{"formula": "GaAlAsP", "sg": "Pm", "xc": "GGA-PBEsol", "cell parameter a [Å]": 5.561, "b-axis lattice constant [Å]": 3.933, "c-axis length [Å]": 7.865, "volumetric mass density [g/cc]": 3.911, "mean distance to the closest neighbouring atom [Å]": 2.392, "angle between the a and c axes of the conventional cell [degrees]": 90.01}
{"formula": "VHfN2F2", "sg": "Pm", "xc": "GGA-PBEsol", "cell parameter a [Å]": 4.774, "b-axis lattice constant [Å]": 3.180, "c-axis length [Å]": 4.810, "volumetric mass density [g/cc]": 6.720, "mean distance to the closest neighbouring atom [Å]": 1.970, "angle between the a and c axes of the conventional cell [degrees]": 90.27}
{"formula": "Ir2AgCuAl12", "sg": "P3m1", "case": "at 5 GPa", "xc": "r²SCAN", "cell parameter a [Å]": 4.219, "c-axis length [Å]": 15.94, "volumetric mass density [g/cc]": 5.945, "mean distance to the closest neighbouring atom [Å]": 2.505, "shortest Ir–X distance (X in the first shell) [Å]": 2.436, "maximum distance from Ir to its first-shell neighbors [Å]": 2.770}
{"formula": "YLaTe6", "sg": "Amm2", "case": "(001) biaxial strain, ε = +0.5%", "xc": "PBE+D3(BJ)", "cell parameter a [Å]": 4.351, "b-axis lattice constant [Å]": 4.349, "c-axis length [Å]": 25.59, "volumetric mass density [g/cc]": 6.812, "mean distance to the closest neighbouring atom [Å]": 3.138, "shortest Te–X distance (X in the first shell) [Å]": 3.076}
{"formula": "Bi2SnPb", "sg": "R3m", "xc": "LDA", "cell parameter a [Å]": 4.280, "c-axis length [Å]": 23.50, "volumetric mass density [g/cc]": 9.943, "mean distance to the closest neighbouring atom [Å]": 3.124, "shortest Bi–X distance (X in the first shell) [Å]": 3.108, "maximum distance from Bi to its first-shell neighbors [Å]": 3.223}
{"formula": "Ta2O5", "sg": "Pmmn", "case": "(100) biaxial strain, ε = +1.5%", "xc": "GGA-PBEsol", "cell parameter a [Å]": 3.800, "b-axis lattice constant [Å]": 13.21, "c-axis length [Å]": 3.926, "volumetric mass density [g/cc]": 7.447, "mean distance to the closest neighbouring atom [Å]": 1.907, "shortest Ta–X distance (X in the first shell) [Å]": 1.868, "measured": "unstrained Ta2O5 (α, orthorhombic (low)): density 8.3 g/cm³"}
{"formula": "GaSc6N7", "sg": "Immm", "case": "(100) biaxial strain, ε = +1%", "xc": "GGA-PBEsol", "cell parameter a [Å]": 3.128, "b-axis lattice constant [Å]": 4.511, "c-axis length [Å]": 22.11, "volumetric mass density [g/cc]": 4.658, "mean distance to the closest neighbouring atom [Å]": 2.212, "shortest N–X distance (X in the first shell) [Å]": 2.177}
{"formula": "delafossite CoPdO2", "sg": "R-3m", "case": "uniaxially strained by -0.5% along [11-20]", "xc": "GGA-PBEsol", "cell parameter a [Å]": 2.813, "c-axis length [Å]": 17.63, "volumetric mass density [g/cc]": 8.160, "mean distance to the closest neighbouring atom [Å]": 1.907, "shortest O–X distance (X in the first shell) [Å]": 1.882, "maximum distance from O to its first-shell neighbors [Å]": 1.982, "measured": "unstrained CoPdO2 (3R delafossite, R-3m): a = 2.83, c = 17.73 Å (300 K)"}
{"formula": "InAlN2", "sg": "Cm", "xc": "LDA", "cell parameter a [Å]": 12.02, "b-axis lattice constant [Å]": 3.277, "c-axis length [Å]": 5.714, "volumetric mass density [g/cc]": 5.660, "mean distance to the closest neighbouring atom [Å]": 1.944, "angle between the a and c axes of the conventional cell [degrees]": 117.7}
{"formula": "In5Cu2", "sg": "I4/mmm", "case": "under an applied pressure of 8 GPa", "xc": "GGA-PBE", "cell parameter a [Å]": 3.060, "c-axis length [Å]": 29.04, "volumetric mass density [g/cc]": 8.562, "mean distance to the closest neighbouring atom [Å]": 2.863}
{"formula": "InAuMg2", "sg": "Pmm2", "case": "(010) biaxial strain, ε = +2%", "xc": "GGA-PBE", "cell parameter a [Å]": 3.530, "b-axis lattice constant [Å]": 4.452, "c-axis length [Å]": 5.520, "volumetric mass density [g/cc]": 6.898, "mean distance to the closest neighbouring atom [Å]": 2.914, "shortest In–X distance (X in the first shell) [Å]": 2.997}
{"formula": "ScLiAg2Cl6", "sg": "Fm-3m", "xc": "r²SCAN", "cell parameter a [Å]": 9.719, "volumetric mass density [g/cc]": 3.475, "mean distance to the closest neighbouring atom [Å]": 2.622, "shortest Sc–X distance (X in the first shell) [Å]": 2.446, "maximum distance from Sc to its first-shell neighbors [Å]": 2.446}
{"formula": "GeSi7C8", "sg": "P3m1", "case": "-0.75% uniaxial strain along [0001]", "xc": "GGA-PBE", "cell parameter a [Å]": 3.116, "c-axis length [Å]": 20.24, "volumetric mass density [g/cc]": 3.565, "mean distance to the closest neighbouring atom [Å]": 1.893, "shortest C–X distance (X in the first shell) [Å]": 1.873, "maximum distance from C to its first-shell neighbors [Å]": 1.996}
{"formula": "HgAuNa", "sg": "P-6m2", "xc": "GGA-PBE", "cell parameter a [Å]": 4.914, "c-axis length [Å]": 3.315, "volumetric mass density [g/cc]": 10.07, "mean distance to the closest neighbouring atom [Å]": 2.987}
{"formula": "SnZnO2", "sg": "P4mm", "case": "under an applied pressure of 2 GPa", "xc": "r2SCAN+D3(BJ)", "cell parameter a [Å]": 3.808, "c-axis length [Å]": 4.302, "volumetric mass density [g/cc]": 5.752, "mean distance to the closest neighbouring atom [Å]": 2.044, "average nearest-neighbor distance at the 4-coordinate Zn site [Å]": 1.994}
{"formula": "Mo2W2Ge3Si5", "sg": "Pm", "xc": "GGA-PBEsol", "cell parameter a [Å]": 4.585, "b-axis lattice constant [Å]": 4.578, "c-axis length [Å]": 7.935, "volumetric mass density [g/cc]": 9.152, "mean distance to the closest neighbouring atom [Å]": 2.597, "angle between the a and c axes of the conventional cell [degrees]": 90.14}
{"formula": "Ga2SrSe4", "sg": "Cccm", "xc": "r²SCAN", "cell parameter a [Å]": 6.290, "b-axis lattice constant [Å]": 10.98, "c-axis length [Å]": 11.04, "volumetric mass density [g/cc]": 4.733, "mean distance to the closest neighbouring atom [Å]": 2.530, "shortest Ga–X distance (X in the first shell) [Å]": 2.401}
{"formula": "S", "sg": "P3221", "xc": "GGA-PBE", "remark": "doubtful", "cell parameter a [Å]": 5.164}
{"formula": "GaAlSb2", "sg": "P3m1", "xc": "LDA", "cell parameter a [Å]": 4.295, "c-axis length [Å]": 7.083, "volumetric mass density [g/cc]": 4.993, "mean distance to the closest neighbouring atom [Å]": 2.634, "shortest Al–X distance (X in the first shell) [Å]": 2.639, "maximum distance from Al to its first-shell neighbors [Å]": 2.665}
{"formula": "Hf3Mo2WC3N3", "sg": "P31m", "case": "-2% biaxial strain in the (0001) plane", "xc": "GGA-PBEsol", "cell parameter a [Å]": 5.041, "c-axis length [Å]": 5.773, "volumetric mass density [g/cc]": 12.93, "mean distance to the closest neighbouring atom [Å]": 2.176, "shortest W–X distance (X in the first shell) [Å]": 2.132, "maximum distance from W to its first-shell neighbors [Å]": 2.159}
{"formula": "SnTi2Pb3O9", "sg": "P4mm", "xc": "GGA-PBEsol", "cell parameter a [Å]": 3.943, "c-axis length [Å]": 12.44, "volumetric mass density [g/cc]": 8.419, "mean distance to the closest neighbouring atom [Å]": 2.049}
{"formula": "GaIn5N6", "sg": "P3m1", "xc": "GGA-PBE", "cell parameter a [Å]": 3.524, "c-axis length [Å]": 17.16, "volumetric mass density [g/cc]": 6.548, "mean distance to the closest neighbouring atom [Å]": 2.126}
{"formula": "SiSe2", "sg": "P6222", "xc": "r²SCAN", "cell parameter a [Å]": 6.714, "c-axis length [Å]": 7.316, "volumetric mass density [g/cc]": 3.245, "mean distance to the closest neighbouring atom [Å]": 2.298, "min. NN distance for Si [Å]": 2.298, "measured": "SiSe2 (Ibam): density 3.65 g/cm³"}
{"formula": "SrCaW2S6", "sg": "P4/mmm", "xc": "GGA-PBEsol", "cell parameter a [Å]": 4.700, "c-axis length [Å]": 9.372, "volumetric mass density [g/cc]": 5.516, "mean distance to the closest neighbouring atom [Å]": 2.518}
{"formula": "VNbTaN3", "sg": "Pm", "case": "(100) biaxial strain, ε = +1.2%", "xc": "r²SCAN", "cell parameter a [Å]": 4.957, "b-axis lattice constant [Å]": 2.928, "c-axis length [Å]": 8.535, "volumetric mass density [g/cc]": 9.833, "mean distance to the closest neighbouring atom [Å]": 2.167, "shortest Nb–X distance (X in the first shell) [Å]": 2.160}
{"formula": "Ta3S4", "sg": "C2/m", "case": "uniaxially strained by +1% along [100]", "xc": "GGA-PBE", "cell parameter a [Å]": 13.72, "b-axis lattice constant [Å]": 3.237, "c-axis length [Å]": 6.064, "volumetric mass density [g/cc]": 9.054, "mean distance to the closest neighbouring atom [Å]": 2.485, "shortest Ta–X distance (X in the first shell) [Å]": 2.460}
{"formula": "ordered GaSe0.5S0.5", "sg": "P-3m1", "xc": "PBE+D3(BJ)", "cell parameter a [Å]": 3.680, "c-axis length [Å]": 15.66, "volumetric mass density [g/cc]": 4.529, "mean distance to the closest neighbouring atom [Å]": 2.408}
{"formula": "ordered Sc0.5Al0.5N", "sg": "R-3m", "xc": "GGA-PBEsol", "cell parameter a [Å]": 3.032, "c-axis length [Å]": 14.68, "volumetric mass density [g/cc]": 4.261, "mean distance to the closest neighbouring atom [Å]": 2.111}
{"formula": "Sn2AsI", "sg": "Pmc21", "case": "uniaxially strained by -1.6% along [001]", "xc": "rev-vdW-DF2", "cell parameter a [Å]": 4.229, "b-axis lattice constant [Å]": 4.975, "c-axis length [Å]": 11.93, "volumetric mass density [g/cc]": 5.810, "mean distance to the closest neighbouring atom [Å]": 2.823, "shortest As–X distance (X in the first shell) [Å]": 2.650}
{"formula": "In4HfGeSi2O14", "sg": "Cm", "xc": "r²SCAN", "cell parameter a [Å]": 10.79, "b-axis lattice constant [Å]": 8.834, "c-axis length [Å]": 6.613, "volumetric mass density [g/cc]": 5.759, "mean distance to the closest neighbouring atom [Å]": 1.793, "angle between the a and c axes of the conventional cell [degrees]": 115.0}
{"formula": "α-GeSe", "sg": "Pnma", "xc": "rev-vdW-DF2", "cell parameter a [Å]": 11.07, "b-axis lattice constant [Å]": 3.898, "c-axis length [Å]": 4.370, "volumetric mass density [g/cc]": 5.340, "mean distance to the closest neighbouring atom [Å]": 2.584, "measured": "a = 4.44, b = 3.86, c = 10.81 Å (orthorhombic layered, on the paper's own axes), density 5.6 g/cm³ (orthorhombic, 298 K)"}
{"formula": "ZrTiO4", "sg": "Cmmm", "case": "-1.6% biaxial strain in the (100) plane", "xc": "GGA-PBE", "cell parameter a [Å]": 6.758, "b-axis lattice constant [Å]": 6.671, "c-axis length [Å]": 3.083, "volumetric mass density [g/cc]": 4.853, "mean distance to the closest neighbouring atom [Å]": 1.998, "shortest Ti–X distance (X in the first shell) [Å]": 1.980, "measured": "unstrained ZrTiO4 (orthorhombic, Pbcn): density 5.15 g/cm³ (theoretical density from unit cell)"}